Calculated properties

* Ca2Ni2O5 in P4/mmm: hybrid DFT (HSE06) (remark: doubtful) theoretical minimum direct band gap 0.961 eV
* BaPbO2 in P4/mmm, no. 123: OFR2 theoretical minimum direct band gap 0.615 eV
* CsIn4I5 in R-3m, no. 166: PBEsol0 theoretical minimum direct band gap 2.501 eV, Hill shear modulus 6.10 GPa, E_Hill 16.22 GPa, second-order elastic constant C11 23.74 GPa, second-order elastic constant C12 9.01 GPa, second-order elastic constant C13 14.24 GPa
* YBO2Se in Cmc21, no. 36, +2.4% [010] uniaxial strain: SG4 theoretical minimum direct band gap 2.775 eV
* SiC in P3m1, no. 156, -2% equibiaxial strain in (11-20): evGW0@r2SCAN theoretical minimum direct band gap 4.007 eV; vs lab value: unstrained SiC (cubic, F-43m): smallest direct gap = 6.0 eV (300 K)
* ScBiO4 in Cmmm, no. 65, external pressure of 2 GPa: hybrid DFT (HSE06) theoretical minimum direct band gap 2.005 eV, hole eff. mass (directional harmonic avg.) 1.578 m_e
* Ba3ZnO4 in Amm2, no. 38: hybrid DFT (HSE06) theoretical minimum direct band gap 3.156 eV, median photon energy of the optical transitions 9.397 eV
* Kr in Im-3m, no. 229, external pressure of 2 GPa: HSE06+D3 theoretical minimum direct band gap 8.825 eV; vs lab value: Kr (solid, Fm-3m) at ambient pressure: band gap = 11.6 eV (single crystal)
* CuPt-ordered GaP0.5As0.5 in R3m, no. 160, external pressure of 1.5 GPa: GW (G0W0@PBE) theoretical minimum direct band gap 1.924 eV; vs lab value: GaP0.5As0.5 (alloy, F-43m): smallest direct gap = 2.04 eV (polycrystal, 1e+17 carriers per cm³, 300 K, electroreflectance)
* MgCd3Zn2S6 in P3m1, on the lattice of MgCd3Zn2Se6: DFT (PBEsol) theoretical minimum direct band gap 1.043 eV
* Bi2SeO6 in Cmce, on the lattice of Bi2TeO6: hybrid DFT (HSE06) theoretical minimum direct band gap 1.922 eV, median photon energy of the optical transitions 7.480 eV
* Sr3MoO6 in C2/m, no. 12, external pressure of 20 GPa: evGW@r2SCAN theoretical minimum direct band gap 5.040 eV, median photon energy of the optical transitions 10.84 eV
* Cs2U2O7 in C2/m, no. 12, +2.25% equibiaxial strain in (001): hybrid DFT (HSE06) theoretical minimum direct band gap 3.546 eV
* Sc2Si4O11 in P-1, no. 2, +1.6% [100] uniaxial strain: DSH theoretical minimum direct band gap 8.443 eV
* Mg2Pb3S3Se2 in Imm2, no. 44, external pressure of 8 GPa: hybrid DFT (HSE06) theoretical minimum direct band gap 0.919 eV
* La2SiBr2 in R-3m, no. 166: DD-r2SCANH theoretical minimum direct band gap 0.970 eV
* wurtzite-derived Zn2PN3, -1.2% [100] uniaxial strain: DD-r2SCANH theoretical minimum direct band gap 5.472 eV
* GaBAs2 in Aem2, no. 39: DFT (r2SCAN) theoretical minimum direct band gap 0.864 eV
* ordered RbTa0.25Nb0.75N2 in P-4, no. 81, lattice parameters set to K4TaNb3N8 values: hybrid DFT (HSE06) theoretical minimum direct band gap 3.227 eV, median photon energy of the optical transitions 6.431 eV
* ordered Zn0.25Cd0.75Te0.25Se0.75 in R3m, no. 160: hybrid DFT (HSE06) theoretical minimum direct band gap 1.481 eV, hole eff. mass (directional harmonic avg.) 0.270 m_e
* ordered ZrS0.2Se1.8 in P3m1, no. 156: DFT (LDA) theoretical minimum direct band gap 0.786 eV
* Ti3Br2Cl4 in P3m1, on the lattice of Zr3Br2Cl4: GW (G0W0@HSE06) theoretical minimum direct band gap 0.968 eV
* C12H14N4O6Zn in P-1, no. 2: PBEsol+D3 theoretical minimum direct band gap 2.471 eV
* C2N2O6S2 in C2/c, no. 15, external pressure of 1.5 GPa: RS-DDH theoretical minimum direct band gap 6.998 eV
* N in P63/mmc, no. 194: HSE06+D3 theoretical minimum direct band gap 9.330 eV; vs lab value: N2 (Pa-3): optical gap = 8.5 eV (film, 6 K, VUV absorption)
* ordered Cd0.5Hg0.5S in P21/m, no. 11: hybrid DFT (HSE06) theoretical minimum direct band gap 1.490 eV, hole eff. mass (directional harmonic avg.) 0.370 m_e
* ordered Sr0.5Ca0.5S2 in P4/nbm, no. 125: HSE12s theoretical minimum direct band gap 2.438 eV, median photon energy of the optical transitions 7.148 eV
* ZnIn2GeN4 in I-42m: B1WC theoretical minimum direct band gap 1.582 eV
* Li4UO5 in I4/m, no. 87, +2.25% (001) biaxial strain, out-of-plane dimension fixed: DD-r2SCANH theoretical minimum direct band gap 5.147 eV
* HfTe2 in P63mc, no. 186, +1.6% equibiaxial strain in (0001): HSE06+D3(BJ) theoretical minimum direct band gap 1.135 eV
* ordered In0.75Ga0.25P0.25As0.75 in Cm, no. 8, +1% equibiaxial strain in (001): DFT (r2SCAN) theoretical minimum direct band gap 0.205 eV
* C8H5ClN4 in P-1, no. 2, external pressure of 3 GPa: DD-RSH-CAM theoretical minimum direct band gap 4.709 eV